Formula & Symmetry & Case & experimental value & Functional & Remark & Result \\
\hline
Mg2Si2P3Sb & C2 & - & - & PET-OMat-S (machine-learned potential) & - & lowest optical phonon at the zone centre (negative if imaginary) 85.86 cm⁻¹ \\
BeZn3Te2S2 & C2 & - & - & r²SCAN+D3(BJ) & - & mean electronic relative permittivity 6.652; long-wavelength refractive index (mean over directions) 2.579 \\
Gd$_3$As$_2$Bi & P$\bar{3}$m1 & - & - & PBEsol+U+SOC & - & net moment 3.50 μB/atom \\
TaNb$_3$AsN$_3$ & Pmm2 & - & - & PET-OMat-S (machine-learned potential) & - & lowest optical phonon at the zone centre (negative if imaginary) 94.69 cm⁻¹ \\
Ca$_2$Au$_2$AsP & P3m1 & - & - & SG4 & without LO-TO splitting & top optical phonon 226 cm-1 \\
gallium antimonide & - & at 3 GPa & GaSb (F-43m): highest zone-centre phonon = 226 cm⁻¹ (by Raman scattering, on a bulk sample) & PET-OMat-S (machine-learned potential) & without LO-TO splitting & top optical phonon 228 cm-1 \\
zircon-type hafnium silicate & - & - & - & OFR2 & - & calculated smallest direct gap 5.868 eV \\
Ti$_4$RuCu$_3$ & P4mm & - & - & PBEsol & - & energy of formation -0.16 eV/atom \\
cadmium hafnate & R$\bar{3}$ & same cell size and shape as CaHfO$_3$ & - & PBEsol & without LO-TO splitting & top optical phonon 626 cm-1 \\
Co2AuIn & P4/mmm & - & - & PBEsol & - & longitudinal speed of sound in a polycrystal 4.416 km/s; transverse speed of sound in a polycrystal 2.115 km/s; elastic Debye temperature 292.9 K \\
ZnHgSeTe & Cm & - & - & r²SCAN & - & bulk modulus 48 GPa \\
V5Ru & Cmmm & - & - & PET-OMAD-S (machine-learned potential) & - & energy of formation -0.24 eV/atom \\